DFT results

FeMnBa2O6 (space group Fm-3m) by r²SCAN+U => volume per atom 12 Å³ per atom
SrSnAs2 (space group I4/mcm) by r²SCANh => volume per atom 26 Å³ per atom
Ga2BeI4 (space group P21) by r2SCAN meta-GGA => volume per atom 36 Å³ per atom
Cu2As4S3Cl2 (space group P21/m) by r²SCAN+rVV10 => volume per atom 22 Å³ per atom
TaSr2SbO6 (space group R3) by r2SCAN meta-GGA => volume per atom 16 Å³ per atom
RbKSi2H6 (space group Pm) by DFT (PBE) => volume per atom 18 Å³ per atom
ZnCo2Al2O7 (space group R3m) by r2SCAN meta-GGA => volume per atom 9 Å³ per atom
In2NiEu (space group Cmcm) by r2SCAN meta-GGA => volume per atom 22 Å³ per atom; vs measured: volume 22.41 Å³/atom (diffraction)
Cu2NiBa3 (space group P63/mmc) by r2SCAN meta-GGA => volume per atom 29 Å³ per atom
Rh7Ac3Li2 (space group P63/mmc) by r2SCAN meta-GGA => volume per atom 19 Å³ per atom
Th3RhIr2Sn3 (space group P-62m) by r2SCAN meta-GGA => volume per atom 23 Å³ per atom
RuFeTiSi (space group F-43m) by r2SCAN meta-GGA => volume per atom 12 Å³ per atom